Computed values

AgSrO2 in C2/m by r²SCAN+D4 -> calculated electronic band gap 0.81 eV
LaAgOS in Cmme by r2SCAN -> calculated electronic band gap 2.08 eV
body-centered cubic W by rSCAN -> calculated electronic band gap 0.00 eV; vs experiment: band gap = 0 eV (a metal, no gap)
WV4Ti in F-43m by HSE03 -> calculated electronic band gap 0.00 eV
RbZnSbI6 in P312 by r2SCAN -> calculated electronic band gap 2.57 eV
IrRu3Hf2Y2 in I4mm by HSEsol -> calculated electronic band gap 0.00 eV
AuSbO4 in C2/c by HSE06 -> calculated electronic band gap 3.66 eV
Hf2TiAl in P4/mmm by PBEsol+DMFT -> calculated electronic band gap 0.00 eV
Sc4Ga3N7 in Immm by HISS -> calculated electronic band gap 2.97 eV
TiAgCuFr2Se4 in C222 by r²SCAN+D3(BJ)-ATM -> calculated electronic band gap 1.59 eV
Fr6H2BrCl3 in Cm, -1.5% biaxial strain in the (100) plane by r2SCAN -> calculated electronic band gap 3.02 eV
Cu2HgSnS4 in I-42m, -2.4% uniaxial strain along [100], other dimensions held by TPSSh -> calculated electronic band gap 0.46 eV; vs experiment: unstrained Cu2HgSnS4 (I-42m): band gap = 0.9 eV (powder, diffuse reflectance)